{"compound": "Cs₂AgIrCl₆", "space_group": "P3̄m1", "method": "LDA+SOC", "computed band gap Eg [eV]": 1.53}
{"compound": "double perovskite Cs₂NaYI₆", "space_group": "Fm3̄m", "method": "HSE", "computed band gap Eg [eV]": 4.23, "expt.": "Cs2NaYI6 (P21/c): optical gap 3.65 eV (powder, diffuse reflectance)"}
{"compound": "cinnabar-type HgSe", "method": "HSE", "computed band gap Eg [eV]": 1.71, "expt.": "HgSe (F-43m): band gap 0.0 eV (zero-gap material)"}
{"compound": "LiLa₂CuO₂S₂", "space_group": "P4̄m2", "method": "HSE", "computed band gap Eg [eV]": 3.36}
{"compound": "HfSiO4", "space_group": "I41/amd", "system": "-1% biaxial strain in the (110) plane", "method": "TASK", "computed band gap Eg [eV]": 6.89, "expt.": "unstrained HfSiO4 (amorphous): band gap 6.0 eV"}
{"compound": "BaSrBiTaO₆", "space_group": "Cm", "method": "HSEsol", "computed band gap Eg [eV]": 3.44}
{"compound": "AgHI₂", "space_group": "I4/mcm", "method": "HSE", "computed band gap Eg [eV]": 2.01}
{"compound": "MgBe₂S₃", "space_group": "Cc", "method": "TASK", "computed band gap Eg [eV]": 4.53}
{"compound": "YIn₂AlN₄", "space_group": "Cmmm", "system": "fixed ScIn₂AlN₄ cell", "method": "HSE", "computed band gap Eg [eV]": 1.99}
{"compound": "LuCuO2", "space_group": "P63/mmc", "system": "-0.5% biaxial strain in the (10-10) plane", "method": "optB88-vdW", "computed band gap Eg [eV]": 2.44}
{"compound": "NaAgCdSiO₄", "space_group": "I4̄", "method": "evGW0@PBEsol", "computed band gap Eg [eV]": 2.73}
{"compound": "Na₂BaSnCl₆", "space_group": "R3", "system": "fixed Na₂SrSnCl₆ cell", "method": "HSE", "computed band gap Eg [eV]": 4.75}
{"compound": "GaNbO₄", "space_group": "P2₁2₁2", "system": "fixed AlNbO₄ cell", "method": "GW (G0W0@r2SCAN)", "computed band gap Eg [eV]": 3.62}
{"compound": "rock-salt MgSe", "space_group": "Fm3̄m", "method": "PBE0", "computed band gap Eg [eV]": 3.37, "expt.": "MgSe (zinc blende, F-43m): band gap 4.05 eV (300 K)"}
{"compound": "TiWPtAl₃", "space_group": "Amm2", "system": "ε_[010] = -1%, uniaxial", "method": "HSE", "computed band gap Eg [eV]": 0.00}
{"compound": "MgZr₂Sn", "space_group": "P4/mmm", "method": "HSE", "computed band gap Eg [eV]": 0.00}